{"formula": "Al3Cu4Mo", "sg": "P4/mmm", "case": "on the lattice of MoRu4Al3", "xc": "HSE06", "calculated electronic band gap [eV]": 0.0}
{"formula": "CaPdAgGa", "sg": "R3m", "case": "on the lattice of CaPdCuGa", "xc": "LDA", "DOS within ~0.2 eV of E_F [states/eV per atom]": 0.475, "⟨v_F⟩ [10⁵ m/s]": 7.117}
{"formula": "HfO2", "sg": "Pmn21", "case": "+2.25% shear strain between [100] and [010]", "xc": "HISS+SOC", "calculated smallest direct gap [eV]": 6.513, "measured": "unstrained HfO2 (monoclinic, P21/c): smallest direct gap 5.61 eV (powder, 300 K, diffuse reflectance)"}
{"formula": "Cd3Ca2Se4Te", "sg": "Cm", "case": "+2.25% uniaxial strain along [100], other dimensions held", "xc": "PBEsol", "strain energy per atom [meV/atom]": 3.614, "uniaxial stress σ (positive in tension) [GPa]": 2.010}